Computed values

The (010) surface plane of monoclinic LaCrOSe2 (space group C2/m) (3.9 Å film) was studied in r²SCAN+rVV10, where its magnetic moment equals 0.60 μB per atom.
monoclinic Pb5SnSe3Te3 (space group Cm) was studied in r2SCAN meta-GGA, where its lattice parameter a equals 14.86 Å, its lattice constant b equals 4.474 Å and its c-axis length equals 12.76 Å.
Within r2SCAN meta-GGA, the Hf_Zr defect (site 2 of 3) in rhombohedral Zr3Ti3NbN7 (space group R3m) (16.7% Hf) is found to have an electronic DOS in a window of about ±0.4 eV centered on the Fermi energy of 0.388 states/eV per atom.
Within HSE06 hybrid DFT, the Zn_As defect in orthorhombic Sr5BiAs2 (space group Fmmm) (1 in 8) is found to have a substitution energy E_sub of 3.45 eV.
Pt substituting for Ir in Ta2NbIr (space group P42/mmc) (1 in 8) was studied in r2SCAN meta-GGA, where its electronic DOS in a window of about ±0.4 eV centered on the Fermi energy equals 0.619 states/eV per atom.
Within PET-OMAD-S (machine-learned potential), monoclinic Sn4HfZr3S12 (space group Pm) is found to have an atomic volume of 23.0 Å³ per atom.
Within DFT (PBEsol), the (10-10) surface of ZrRh3Zn2 (space group P-3m1) (11.3 Å film) is found to have a calculated VBM–CBM gap of 0.00 eV.
orthorhombic In2SnTeO8 (space group Cmmm) was studied in HSE06 hybrid DFT, where its calculated VBM–CBM gap equals 2.56 eV.
Within DFT (PBEsol), monoclinic Zr4AlGe7 (space group C2) (remark: doubtful: it relaxed to a cell whose proportions differ from the given one's by over 8%) is found to have an electronic DOS in a window of about ±0.4 eV centered on the Fermi energy of 0.227 states/eV per atom.
The (100) surface of TiV6Mn2 (space group C2/m) (8.8 Å film) was studied in HSE06 hybrid DFT, where its WF equals 3.92 eV.
Within r2SCAN meta-GGA, monoclinic InAl5N5As (space group Cm) is found to have a lattice parameter a of 11.90 Å, a lattice constant b of 3.314 Å, a c-axis length of 8.097 Å, a density of 4.288 g/cm³, a mean nearest-neighbour (NN) spacing of 1.942 Å and an avg. distance from In to its 4 NNs of 2.219 Å.
Within HSE12+SOC, a sheet of ZnSbI (space group Cmcm) (1 layer) is found to have an E_vac − E_CBM of 3.71 eV.
The v_Sn^0 defect (site 1 of 4) in trigonal ordered SnS1.25Te0.75 (space group P3m1) (36-atom cell) was studied in r²SCAN+D3(BJ), where its average nearest-neighbor outward relaxation at the defect site equals 0.718 Å and its maximum host-atom displacement Δr_max equals 1.505 Å.
hexagonal ordered W0.75Mo0.25Se2 (space group P-6m2) was studied in r²SCAN+D3(BJ), where its lattice parameter a equals 3.300 Å and its c-axis length equals 26.11 Å.
trigonal TiPd7Cu4 (space group P-3m1) was studied in r²SCAN+SOC, where its electronic DOS in a window of about ±0.4 eV centered on the Fermi energy equals 0.602 states/eV per atom.
Within HSE06 hybrid DFT, rhombohedral ordered Ga0.25Al0.75N (space group R3m) is found to have a calculated maximum gap around the Fermi energy of 4.123 eV and a calculated energy gap between occupied and unoccupied states of 4.123 eV. As measured, Ga0.25Al0.75N (alloy, P63mc) has a band gap of 5.2 eV (film, doped, 295 K, photoluminescence).
Within TM, monoclinic BaY2S3 (space group C2/m) is found to have an electronic DOS in a window of about ±0.4 eV centered on the Fermi energy of 0.390 states/eV per atom.
The Mo_Sn^0 defect in tetragonal MoSn2 (space group I4/mcm) (24-atom cell, Mo-rich) was studied in HSE06 hybrid DFT (remark: doubtful: it includes the strain energy of another functional's geometry), where its defect formation energy equals 2.56 eV.
The H_i^0 defect in orthorhombic Y2RuNiGa4 (space group Amm2) (32-atom cell, from the pure elements) was studied in optPBE-vdW (remark: doubtful: it includes the strain energy of another functional's geometry), where its defect formation energy equals -0.14 eV.
Within DFT (PBEsol), the (110) surface of V4MnAl (space group P4/mmm) (4.2 Å film) is found to have an electronic DOS in a window of about ±0.2 eV centered on the Fermi energy of 1.721 states/eV per atom.
Within GW (G₀W₀@r²SCAN), ZrTiO4 (space group P-421m) is found to have a calculated lowest direct bandgap of 4.090 eV. In the lab, ZrTiO4 (alloy, Pbcn) shows a band gap of 3.65 eV (diffuse reflectance at room temperature).
The Sb_Ni defect in cubic nickel (space group Fm-3m) (1 in 27) was studied in DFT-LDA (remark: doubtful), where its net spin magnetic moment per cell equals 13.12 μ_B.
Within BLYP, the Mn_Al defect in gamma-titanium aluminide (1 in 16) (remark: doubtful: it includes the strain energy of another functional's geometry) is found to have a substitution energy E_sub of 0.60 eV.
tetragonal Ga3NP2 (space group I-4m2) was studied in SCAN+rVV10, where its optical transition energy (median) equals 5.149 eV.
Within DFT (PBEsol), cubic CaAuBi (space group F-43m) is found to have an atomic volume of 26.8 Å³ per atom. In experiments on it, the volume is 26.80 Å³/atom (diffraction).
Within rev-vdW-DF2, La4Sn2O (space group I4/mmm) is found to have an electronic DOS in a window of about ±0.2 eV centered on the Fermi energy of 1.206 states/eV per atom.
Within mBEEF, a thin (010)-oriented layer of BeZnTe2 (about 8 Å thick ({11-20} on the underlying hexagonal axes), with Se for the outermost Te) is found to have an E_vac − E_CBM of 3.17 eV.
The (001) surface plane of orthorhombic Pd6Au5Al (space group Immm) (18.7 Å film) was studied in DFT (PBEsol), where its electronic DOS in a window of about ±0.2 eV centered on the Fermi energy equals 0.422 states/eV per atom.
The (010) surface plane of orthorhombic ordered W0.2Mo0.8Ge2 (space group Fmmm) (8.2 Å film) was studied in HSE06 hybrid DFT, where its electronic DOS in a window of about ±0.2 eV centered on the Fermi energy equals 0.362 states/eV per atom.
Within r²SCAN+rVV10, Pt substituting for Au (next to 3 Au) in La2Au3Cu (space group Pmm2) (1 in 12) is found to have a substitution energy E_sub of -0.40 eV.
The (010) surface plane of double perovskite In2MnNiO6 (5.3 Å film) was studied in DFT (PBEsol), where its surface energy γ equals 1.34 J m⁻².
monoclinic Ta2MoAlN2 (space group P21/m) was studied in r²SCAN+SOC, where its electronic DOS in a window of about ±0.4 eV centered on the Fermi energy equals 0.361 states/eV per atom.